Calculations on CuNi (C2/m, no. 12) (-1.2% strain applied along the [010] axis) with LDA yield a volume per atom of 10.4 Å^3/atom. Calculations on BiSbSe3 (Cc) (+1% biaxial strain in the (100) plane) with WC yield a calculated direct gap Eg,dir of 0.523 eV. With SCAN, we obtain for Cd3S2Se2Sn (P3m1, no. 156) a calculated Eg of 1.11 eV. Calculations on Hf2S3Te (P3m1, no. 156) with SevenNet-0 (machine-learned potential) (remark: doubtful: it includes the strain energy of another functional's geometry) yield an enthalpy of formation of -1.38 eV/atom. With PBEsol, we obtain for CaAl2Ge2 (P-3m1) a volume per atom of 21.2 Å^3/atom. Measurements on it find a volume of 21.68 Å³/atom (293 K, diffraction). With Tersoff (force field), we obtain for 10H-CSi (P3m1, no. 156) (+2.4% strain applied along the [1-100] axis) a strain energy per atom of 8.205 meV per atom and an axial stress under uniaxial loading (tensile positive) of 10.55 GPa. Calculations on MgZnHf2O6 (R3) with r2SCAN yield an enthalpy of formation of -3.12 eV/atom. With PET-MAD-S 1.6 (machine-learned potential), we obtain for an ultrathin sheet of HfO4Zr (+2% in-plane uniaxial strain perpendicular to the shortest lattice vector) (remark: without LO-TO splitting) a highest optical phonon frequency at Γ of 644 cm^-1. Calculations on In2SSe (R3m, no. 160) (under uniaxial strain of +1.5% in the [0001] direction, other dimensions fixed) with PET-OMat-S+D3(BJ) (machine-learned potential) yield a lowest zone-centre optic mode frequency (negative when imaginary) of 48.22 cm^-1. With rSCAN, we obtain for NbP (I41md, no. 109) (+3% isotropic strain within the (001) plane) a calculated Eg of 0.00 eV. In experiments on unstrained NbP (I41md), the band gap is 0 eV (a metal, no gap). Calculations on an ultrathin sheet of BN with HSE06@PBE yield a calculated Eg of 5.64 eV. Calculations on CdMgSTe (R3m, no. 160) (+3% isotropic strain within the (10-10) plane) with PBE yield a strain energy per atom of 10.36 meV per atom and an avg. in-plane stress (+ = tension) of 1.923 GPa. With MACE-MPA-0 (machine-learned potential), we obtain for Cs2N2SZn3 (P6/mmm, no. 191) a volume per atom of 29.7 Å^3/atom. With rev-vdW-DF2, we obtain for Ge3Se5Sn2 (C2/m, no. 12) (+1% isotropic strain within the (001) plane) a strain energy per atom of 1.661 meV per atom and an avg. in-plane stress (+ = tension) of 1.038 GPa. With PBE, we obtain for Mg2STe (P3m1, no. 156) (-2.4% isotropic strain within the (11-20) plane) a calculated direct gap Eg,dir of 1.463 eV. Calculations on CdHgSSe (R3m) with MACE-MPA-0 (machine-learned potential) yield a volume per atom of 28.6 Å^3/atom.